γ-P3N5 (Imm2): calculated and measured properties

### Bulk modulus
| source | value | notes |
|---|---|---|
| experiment | 116 GPa | powder, synchrotron XRD in a diamond anvil cell to 32.6 GPa |
| experiment | 130.3 GPa | powder, high-pressure XRD |
| PBE | 127 GPa | calculated |
| r²SCAN+rVV10 | 152 GPa | calculated |
| r2SCAN | 146 GPa | calculated |

### Density
| source | value | notes |
|---|---|---|
| experiment | 3.65 g/cm³ | γ |
| r²SCAN+rVV10 | 3.57 g/cm³ | calculated |
| r2SCAN | 3.61 g/cm³ | calculated |
| PBE | 3.49 g/cm³ | calculated |
| HSE06 | 3.61 g/cm³ | calculated |
| PBEsol | 3.63 g/cm³ | calculated |
| LDA | 3.717 g/cm³ | calculated |

### Volume
| source | value | notes |
|---|---|---|
| experiment | 9.25 Å³/atom | diffraction |
| PBE | 9.69 Å³/atom | calculated |
| SevenNet-0 (machine-learned potential) | 9.516 Å³/atom | calculated |
| PET-OMat-S (machine-learned potential) | 9.674 Å³/atom | calculated |
| WC | 9.397 Å³/atom | calculated |
| HSE06 | 9.36 Å³/atom | calculated |
| r2SCAN | 9.37 Å³/atom | calculated |
| PET-OMat-S+D3(BJ) (machine-learned potential) | 9.22 Å³/atom | calculated |
| LDA | 9.099 Å³/atom | calculated |
| PBEsol | 9.319 Å³/atom | calculated |
| r²SCAN+rVV10 | 9.24 Å³/atom | calculated |
| MACE-MPA-0+D3(BJ) (machine-learned potential) | 9.167 Å³/atom | calculated |
| PBEsol+D3(BJ) | 9.057 Å³/atom | calculated |
| PET-MAD-S 1.6 (machine-learned potential) | 9.376 Å³/atom | calculated |
| rev-vdW-DF2 | 9.434 Å³/atom | calculated |